tin disulfide in Pa3̄ was studied in PBE (remark: doubtful: the cells may differ in a second way, such as a distortion that only some of them made, so their differences needn't come from the stated change), where its computed band gap equals 0.00 eV. In experiments on SnS2 (hexagonal, P-3m1), the band gap is 2.3 eV.

A sheet of 2H-WSSe in P63mc (4 layers) was studied in HSE06 (remark: doubtful: the run may have ended in a false, metastable or unconverged electronic or spin state), where its computed band gap equals 1.59 eV. When WSSe (P3m1) is measured, the optical gap is 1.84 eV (film, 1 layer, photoluminescence band centre).

Within WC, Co2FeSi in Fm-3m is found to have a computed band gap of 0.00 eV.

Within r2SCAN, pyrochlore-type lanthanum zirconate is found to have a computed band gap of 4.53 eV.

Within LAK, sodium lanthanum oxide in I4₁/amd is found to have a computed band gap of 3.69 eV.

Within LDA, the (11-20) surface of RuWN2 in P3m1 (8.5 Å film) is found to have a computed band gap of 0.00 eV.

Within PBE, the (010) surface of InSb in Pmmn (15.0 Å film) is found to have a computed band gap of 0.00 eV. In the lab, bulk InSb (zincblende, F-43m) shows a band gap of 0.17 eV (300 K).

A nanosheet of ordered SnS₀.₅Se₁.₅ in P3̄m1 (2L) was studied in HSE06, where its computed band gap equals 1.37 eV.